With HSE03, we obtain for Co2FeSi (space group Fm-3m) a mean density of states in a window of roughly ±0.4 eV centred on E_F of 0.119 states/eV per atom, a degree of spin polarisation around E_F of 99.29 % and a largest local magnetic moment (spin contribution) of 3.305 μB. Measurements on it find an ordered moment of 2.6 μB (L2_1 full Heusler, for Fe, 300 K, XMCD at L2).
Calculations on BaRhIrSn2 (space group P4/nmm) with r²SCAN yield a mean density of states in a window of roughly ±0.4 eV centred on E_F of 0.637 states/eV per atom.
With GGA-PBEsol, we obtain for a neutral Fe vacancy in Sr3Fe2SnO9 (space group P-3) (45-atom cell) a mean density of states in a window of roughly ±0.4 eV centred on E_F of 0.197 states/eV per atom, a degree of spin polarisation around E_F of -15.68 %, a net spin magnetisation per cell of 15.9 μB and a largest local magnetic moment (spin contribution) of 2.448 μB.
Calculations on neutral hydrogen in an interstitial position in B1 LaS (supercell size: 32 atoms) with r²SCAN yield a mean density of states in a window of roughly ±0.4 eV centred on E_F of 0.514 states/eV per atom.
Calculations on YbRu2Ge2 (space group I4/mmm) with LDA yield a mean density of states in a window of roughly ±0.4 eV centred on E_F of 0.550 states/eV per atom.
With HSE, we obtain for Ta2RuCo2Ni3 (space group Amm2) a mean density of states in a window of roughly ±0.4 eV centred on E_F of 0.336 states/eV per atom, a degree of spin polarisation around E_F of 10.07 %, a largest local magnetic moment (spin contribution) of 1.766 μB and a mixing energy relative to Ta2RuCo5 and Ta2RuNi5 in the Cmmm structure of -148.2 meV per atom.
Calculations on a neutral Te vacancy (3-fold site) in RhAgTe4 (space group P2/m) (24-atom cell) with MS0 yield a mean density of states in a window of roughly ±0.4 eV centred on E_F of 0.388 states/eV per atom.
Calculations on a neutral silicon-on-copper antisite (6-fold site) in CaCu6Si2 (space group P4/mmm) (supercell size: 36 atoms) with GGA-PBEsol yield a mean density of states in a window of roughly ±0.4 eV centred on E_F of 0.300 states/eV per atom.